crystal; symmetry; system; method; remark; result; experimental value
(100)-oriented Mg₁₇Ga₁₂ surface; I4̄3m, no. 217; -; DFT-r2SCAN; perhaps lowered by a distortion; surface energy γ 0.63 J m-2; -
α-Mg2V2O7; P21/c; -; derived from HSE06, and from the study of self-trapping (r2SCAN, with the carrier's self-interaction removed), with any spin-orbit correction; -; calculated E_g (incl. any SOC shift) − small electron polaron level depth 3.01 eV; -
Na₆Bi₂O; C2/m, no. 12; -; r2SCAN+rVV10; -; "D_calc 4.29 g cm⁻³; decomposition energy (negative if stable) 35 meV/atom; cohesive energy 2.38 eV/atom; electronic DOS g(E_F) 0.02 per eV per atom"; -
(201̄)-oriented Co₁₉Si₈B₄ surface; C2, no. 5; -; DFT-r2SCAN; -; surface energy γ 2.52 J m-2; -
Ru₂HfSi; Fm3̄m, no. 225; -; r2SCANh; -; net spin moment 0.00 μB per atom; -
(011̄2)-oriented Sc₄Hf₃WN₈ surface; R3̄m, no. 166; -; RPBE; -; ΔE_CO* (RPBE) -1.76 eV; -
Th5Be4Ga2Ge2Si3; Cmcm; -; DFT-r2SCAN; -; B_0 107 GPa; -
ZrPtGe; Pnma, no. 62; -; DFT-r2SCAN; -; "rigidity modulus 89 GPa; Young's modulus of elasticity 229 GPa"; -
Y₂Te₃ (diyttrium tritelluride); R3̄m, no. 166; -; HSE06+D3; -; calculated energy gap 1.18 eV; -
Ti₃IrO; Cmcm, no. 63; -; DFT-r2SCAN; -; "D_calc 8.71 g cm⁻³; decomposition energy (negative if stable) 0 meV/atom; cohesive energy 6.40 eV/atom; electronic DOS g(E_F) 0.66 per eV per atom"; -
SiTe (silicon monotelluride); P2₁/c, no. 14; -; r2SCAN+rVV10; -; enthalpy of formation -0.02 eV/atom; -
Li₄Cr₂Si₃O₁₀; C2/c, no. 15; -; r2SCAN+U; -; volume per atom 10.9 Å³/atom; -
CsK₂Cu₃P₂; R3̄m, no. 166; -; DFT-r2SCAN; -; B_0 28 GPa; -
(001)-oriented La₁₁Se₈S₈ surface; P4̄, no. 81; -; RPBE; -; RPBE-calculated nitrogen adsorption energy ΔE_N* 0.06 eV; -
BaNd₄Os₅Si₁₅; I4, no. 79; -; DFT-r2SCAN; -; "rigidity modulus 64 GPa; Young's modulus of elasticity 162 GPa"; -
ordered WSe₀.₅S₁.₅; P6₃/mmc, no. 194; -; DFT-HSE06; -; calculated energy gap 1.50 eV; -
Li₂Ag₂Zn₂GeSiO₈; P4̄, no. 81; -; the study of doping limits (r2SCAN, against HSE06's band edges); -; "n-type dopability limit below the conduction-band minimum (CBM) 1.00 eV; E_pin(p-type) − E_VBM 0.64 eV; doping limit (lesser of n-type and p-type) 0.64 eV"; -
CuMg(OH)₄; C2/c, no. 15; -; r2SCAN+U+rVV10; -; "rigidity modulus 19 GPa; Young's modulus of elasticity 49 GPa"; -
PtSO₄ (platinum(II) sulfate); P4₂/m, no. 84; -; DFT-HSE06; -; calculated energy gap 4.11 eV; -
(32̄1̄2)-oriented Co₂Ni₂Ga₃ surface; R3, no. 146; slab: large; DFT-r2SCAN; -; "energy of hydrogen adsorption with the regularized-restored SCAN (r²SCAN) functional -0.73 eV; energy of sulfur adsorption with the regularized-restored SCAN (r²SCAN) functional -1.86 eV; E_ads(H) − E_ads(S) (r2SCAN) 1.12 eV"; -
MnP₂O₇; P1̄, no. 2; -; r2SCAN+U; -; B_0 82 GPa; -
CuAl₄P₇; I4₁/a, no. 88; -; r2SCAN+rVV10; -; "D_calc 2.68 g cm⁻³; decomposition energy (negative if stable) 116 meV/atom; cohesive energy 4.08 eV/atom"; -
SrCe₂O₄; Cc, no. 9; neutral vacancy on the Sr sublattice (V_Sr), Sr-rich; DFT-r2SCAN; -; ΔE_f 1.60 eV; -
Ca₂PtTiO₆; P2₁/c, no. 14; -; r2SCAN+rVV10; -; "D_calc 6.19 g cm⁻³; decomposition energy (negative if stable) 18 meV/atom; cohesive energy 5.90 eV/atom"; -
L21 Pd₂TiIn; -; -; DFT-r2SCAN; -; "D_calc 9.50 g cm⁻³; cohesive energy 4.43 eV/atom; electronic DOS g(E_F) 0.847 per eV per atom"; -
Nd₂Rh₂Al; Fdd2, no. 43; -; DFT-r2SCAN; -; "rigidity modulus 28 GPa; Young's modulus of elasticity 76 GPa"; -
Li₆Hf₂TiN₆; P31m, no. 157; -; DFT-r2SCAN; -; volume per atom 9.6 Å³/atom; -
Sr₂LaAlO₅; Ima2, no. 46; -; DFT-HSE06; -; "calculated lowest direct bandgap 5.58 eV; D_calc 5.40 g cm⁻³; decomposition energy (negative if stable) 23 meV/atom"; -
Cu₃MgCdIn₃Si₄S₁₆; P4̄, no. 81; -; derived from HSE06, and from the study of doping limits (r2SCAN, against HSE06's band edges); -; width of the Fermi-level window between the doping limits 0.68 eV; -
Na₂TeO₃ (sodium tellurate(IV)); P2₁/c, no. 14; -; r2SCAN+rVV10; -; volume per atom 14.0 Å³/atom; volume = 14.67 Å³/atom (diffraction)
Hg3(BF4)2F4; P-3c1; -; HSE06+D3; -; "calculated lowest direct bandgap 3.95 eV; calculated energy gap including spin-orbit interaction 3.47 eV; D_calc 5.90 g cm⁻³; decomposition energy (negative if stable) 9 meV/atom"; -
Mg2OsBr6; R-3; -; r2SCAN+rVV10; -; calculated energy gap 2.26 eV; -